CaAsH (P2₁/m) was studied in PET-OMat-S (machine-learned potential) (remark: without LO-TO splitting), where its highest-frequency Γ mode without LO–TO splitting equals 1870 1/cm. Within DFT-PBEsol, Sr2AsCl (R-3m) (+2% biaxial strain in the (0001) plane) (remark: without LO-TO splitting) is found to have a highest-frequency Γ mode without LO–TO splitting of 157 1/cm. ordered BCl₀.₅Br₂.₅ (Pm) (under 2 GPa pressure) was studied in PET-MAD-S 1.6+D3(BJ) (machine-learned potential) (remark: without LO-TO splitting), where its highest-frequency Γ mode without LO–TO splitting equals 884 1/cm. Within DFT (LDA), Cd₂Zn₂S₃Se (Cmm2) (remark: without LO-TO splitting) is found to have a highest-frequency Γ mode without LO–TO splitting of 306 1/cm. CaC2N2Se2 (C2/c) (+3.6% uniaxial strain along [010]) was studied in PET-OMat-S (machine-learned potential) (remark: without LO-TO splitting), where its highest-frequency Γ mode without LO–TO splitting equals 2056 1/cm. CsKPdO₂ (C2/m) (in the KRbPdO₂ lattice) was studied in DFT-HSE06 (remark: without LO-TO splitting), where its highest-frequency Γ mode without LO–TO splitting equals 552 1/cm. Ca₂AgZn₃ (R3̄m) was studied in DFT-PBEsol (remark: without LO-TO splitting), where its highest-frequency Γ mode without LO–TO splitting equals 203 1/cm. tetragonal zircon BiVO₄ (ε_[001] = +3%, uniaxial) was studied in DFT-r2SCAN (remark: without LO-TO splitting), where its highest-frequency Γ mode without LO–TO splitting equals 871 1/cm. In the lab, unstrained BiVO4 (I41/amd) shows a highest zone-centre phonon of 858 cm⁻¹ (Raman). Within DFT-r2SCAN, wurtzite BeS (P63mc) (-1.5% biaxial strain in the (11-20) plane) (remark: without LO-TO splitting) is found to have a highest-frequency Γ mode without LO–TO splitting of 625 1/cm. NbNi4 (I4/m) was studied in DFT-r2SCAN (remark: without LO-TO splitting), where its highest-frequency Γ mode without LO–TO splitting equals 245 1/cm. Within DFT-PBEsol, In4GaP5 (I-4) (remark: without LO-TO splitting) is found to have a highest-frequency Γ mode without LO–TO splitting of 351 1/cm. Within PET-OMat-S (machine-learned potential), Ba₂OsH₆ (Fm3̄m) (remark: without LO-TO splitting) is found to have a highest-frequency Γ mode without LO–TO splitting of 1847 1/cm. MoSbAs (Cmc21) was studied in PET-MAD-S 1.6 (machine-learned potential) (remark: without LO-TO splitting), where its highest-frequency Γ mode without LO–TO splitting equals 262 1/cm. In3P2As (I-4m2) was studied in DFT-PBEsol (remark: without LO-TO splitting), where its highest-frequency Γ mode without LO–TO splitting equals 315 1/cm. Sc₄SbTe₄ (C2/m) was studied in DFT-PBEsol (remark: without LO-TO splitting), where its highest-frequency Γ mode without LO–TO splitting equals 232 1/cm. wurtzite-derived Mg₂SbN₃ (Cmc2₁) was studied in DFT-PBEsol (remark: without LO-TO splitting), where its highest-frequency Γ mode without LO–TO splitting equals 731 1/cm. Within DFT-PBEsol, RbNaTeCl6 (P312) (-2.4% uniaxial strain along [1-100]) (remark: without LO-TO splitting) is found to have a highest-frequency Γ mode without LO–TO splitting of 276 1/cm. Within DFT-PBEsol, ScZrRhCu (F-43m) (at 3 GPa) (remark: without LO-TO splitting) is found to have a highest-frequency Γ mode without LO–TO splitting of 239 1/cm. stannite Ag₂ZnSiS₄ was studied in DFT-r2SCAN (remark: without LO-TO splitting), where its highest-frequency Γ mode without LO–TO splitting equals 510 1/cm. LiHTe (P21/m) was studied in DFT-PBEsol (remark: without LO-TO splitting), where its highest-frequency Γ mode without LO–TO splitting equals 1930 1/cm. BeZn4S4Te (R3m) (-2.4% uniaxial strain along [11-20]) was studied in DFT-PBEsol (remark: without LO-TO splitting), where its highest-frequency Γ mode without LO–TO splitting equals 586 1/cm. Within DFT-HSE06, Cu2HgGeS2Te2 (Fmm2) (remark: without LO-TO splitting) is found to have a highest-frequency Γ mode without LO–TO splitting of 339 1/cm. Within PBEsol+D3(BJ), CsLiTe (P6̄m2) (remark: without LO-TO splitting) is found to have a highest-frequency Γ mode without LO–TO splitting of 369 1/cm. Within PET-OMat-S (machine-learned potential), K₄H₂ClBr (P2/m) ((001) in-plane biaxial strain of -1.5%) (remark: without LO-TO splitting) is found to have a highest-frequency Γ mode without LO–TO splitting of 596 1/cm. Within DFT-PBEsol, Ag₂PdSn (Amm2) (remark: without LO-TO splitting) is found to have a highest-frequency Γ mode without LO–TO splitting of 194 1/cm. Ba₂ZrMnO₆ (Fm3̄m) was studied in DFT-r2SCAN (remark: not the ground state; without LO-TO splitting), where its highest-frequency Γ mode without LO–TO splitting equals 749 1/cm. WCo2Ni (I4/mmm) was studied in EAM (force field) (remark: doubtful: it relaxed to a cell whose proportions differ from the given one's by over 8%; without LO-TO splitting), where its highest-frequency Γ mode without LO–TO splitting equals 289 1/cm. AgTaCl₆ (R3̄) (under 1.5 GPa pressure) was studied in HISS (remark: without LO-TO splitting), where its highest-frequency Γ mode without LO–TO splitting equals 401 1/cm. Within DFT-HSE06, Sc₃In₂Al₂N₇ (R3̄m) ((0001) in-plane biaxial strain of -1%) (remark: without LO-TO splitting) is found to have a highest-frequency Γ mode without LO–TO splitting of 749 1/cm. Within DFT-PBEsol, SrPtGe₃ (I4mm) (remark: without LO-TO splitting) is found to have a highest-frequency Γ mode without LO–TO splitting of 231 1/cm. Within DFT-r2SCAN, HfTaAl₂ (Cmmm) (remark: without LO-TO splitting) is found to have a highest-frequency Γ mode without LO–TO splitting of 329 1/cm. Ta₂Fe (P3̄m1) (under 2.5 GPa pressure) was studied in DFT-r2SCAN (remark: without LO-TO splitting), where its highest-frequency Γ mode without LO–TO splitting equals 231 1/cm.